{"formula": "Cr5Se8", "sg": "C2/m, monoclinic", "case": "(31-2) slab", "xc": "r²SCAN", "surface energy [J/m²]": 0.54}
{"formula": "wurtzite MgTe", "xc": "G₀W₀@r²SCAN, with spin-orbit coupling where it matters, averaged at 300 K, over all directions", "mean hole mass by G0W0 [mₑ]": 0.95}
{"formula": "AlC4Zr6", "sg": "Cmcm, orthorhombic", "xc": "r²SCAN, Reuss's bound at 300 K", "Reuss bulk modulus at 300 K by r2SCAN [GPa]": 164.5}
{"formula": "CsP3Zn4", "sg": "P4/mmm, tetragonal", "xc": "r²SCAN+rVV10", "shear modulus [GPa]": 31, "Young's modulus [GPa]": 75}
{"formula": "La2YIr", "sg": "Pnma", "xc": "GGA-PBEsol", "calculated band gap [eV]": 0.00}
{"formula": "Ag2HgS3SeSn", "sg": "Cm, monoclinic", "xc": "HSE", "highest vibration at Γ, without the longitudinal shift, in HSE06 [cm⁻¹]": 337}
{"formula": "Pt2Te3", "sg": "R-3m", "xc": "optB86b-vdW", "net moment [μB per atom]": 0.00}
{"formula": "CuTbTe2", "sg": "P3m1, trigonal", "xc": "r²SCANh", "remark": "4f levels left out", "calculated band gap [eV]": 1.25}
{"formula": "CuTe2Y", "sg": "P3m1, trigonal", "xc": "r²SCAN", "energy of formation [eV per atom]": -1.06}
{"formula": "Ba8HRh2", "sg": "C2/m, monoclinic", "xc": "r²SCAN+rVV10", "energy of formation [eV per atom]": -0.20}
{"formula": "K2LiNbSe4", "sg": "Fddd", "xc": "r²SCAN+rVV10", "energy of formation [eV per atom]": -1.26}
{"formula": "LaZn2PN4", "sg": "I-42m", "xc": "HSE", "calculated least direct gap [eV]": 3.68}
{"formula": "AlGa2N3", "sg": "Imm2, orthorhombic", "xc": "the Bethe-Salpeter equation for an X-ray absorption spectrum (on r²SCAN's bands)", "cross-section at the first peak of the N K edge by the Bethe-Salpeter equation [Mb]": 3.09}
{"formula": "Cd2MgTe3", "sg": "Imm2, orthorhombic", "case": "temperature: 600, bands: hse06, carriers: electrons, doping: 19", "xc": "r²SCAN's bands fitted to HSE06's (with spin-orbit coupling)", "band gap of the bands used, in HSE06 with spin-orbit coupling [eV]": 1.84}
{"formula": "ordered Sb2Te1.5Se1.5", "sg": "R3m, rhombohedral", "case": "(11-20) slab", "xc": "r²SCAN+D4", "surface energy [J/m²]": 0.45}
{"formula": "HgI7", "sg": "P-1, triclinic", "xc": "r²SCAN+rVV10", "shear modulus [GPa]": 6, "Young's modulus [GPa]": 17}
{"formula": "MgTe2O5", "sg": "Pbcn", "expt.": "volume 14.44 Å³/atom (295 K, diffraction)", "xc": "r²SCAN", "volume [Å³ per atom]": 14.6}
{"formula": "AuPb", "sg": "P63/mmc, hexagonal", "case": "(10-11) slab", "xc": "r²SCAN", "work function [eV]": 3.87}
{"formula": "Ge2MnPd3", "sg": "Pmc21, orthorhombic", "case": "(120) slab", "xc": "r²SCAN", "surface energy [J/m²]": 1.14}
{"formula": "GeSc2Te4", "sg": "C2/m, monoclinic", "xc": "Boltzmann equation in r²SCAN", "mean width of the phonons, as a share of their frequency, at 300 K by the Boltzmann equation in r2SCAN [%]": 8.69}
{"formula": "AsOY2", "sg": "Pmmn, orthorhombic", "xc": "r²SCAN", "bulk modulus [GPa]": 91}
{"formula": "SrNb2Sb2O9", "sg": "I4/mmm", "xc": "a calculation of effective masses (r²SCAN on HSE06's structure, without spin-orbit coupling)", "density-of-states mass of the electrons [mₑ]": 1.00, "density-of-states mass of the holes [mₑ]": 4.98, "mean hole mass [mₑ]": 4.05, "electrons' least distance to the next band, among the states near their edge [eV]": 0.00, "electron mass in the lightest direction [mₑ]": 0.38, "electron mass in the heaviest direction [mₑ]": 4.60}
{"formula": "iseite (Mn2Mo3O8)", "expt.": "ordered moment 4.3 μB (for Mn, 4.2 K, neutron powder diffraction)", "xc": "r²SCAN", "largest atomic moment [μB]": 4.07, "magnetisation [T]": 0.00, "lead of parallel spins over the best other order [meV per magnetic atom]": -20}
{"formula": "monoclinic Ge2In2O7", "expt.": "band gap 4.43 eV", "xc": "HSE", "calculated band gap [eV]": 3.89}
{"formula": "ScCoGe", "sg": "Pnma", "xc": "Meep, on r²SCAN", "wire-grid extinction ratio at 365 nm [dB]": 27.6, "wire-grid transmittance at 365 nm [%]": 65}
{"formula": "Al5P3Se3", "sg": "Cm, monoclinic", "xc": "HSE", "calculated least direct gap [eV]": 2.15, "calculated band gap with spin-orbit coupling [eV]": 2.11, "density [g/cm³]": 3.13, "energy above competing phases [meV/atom]": 41}
{"formula": "Ca2NaO6Os", "sg": "P21, monoclinic", "xc": "r²SCAN", "density [g/cm³]": 5.11, "energy above competing phases [meV/atom]": 10, "cohesive energy [eV/atom]": 5.21, "states at Fermi level [per eV per atom]": 0.38}
{"formula": "wurtzite-stannite Cu2GeS4Zn", "xc": "r²SCAN", "calculated Kane energy of the transition across the least direct gap [eV]": 0.87}
{"formula": "Sr4FeIrO8", "sg": "Cmmm", "xc": "r²SCAN", "volume [Å³ per atom]": 13.8}
{"formula": "AlCOY", "sg": "R-3m, rhombohedral", "xc": "HSE", "calculated least direct gap [eV]": 1.97, "density [g/cm³]": 4.50, "energy above competing phases [meV/atom]": 22}
{"formula": "BaZrN2", "sg": "P4/nmm", "xc": "optB86b-vdW", "energy of formation [eV per atom]": -1.50}
{"formula": "SrGaO(BO3)", "sg": "Ccc2", "xc": "HSE", "lattice thermal conductivity in its best direction at 300 K by the Boltzmann equation in HSE06 [W/(m K)]": 2.28}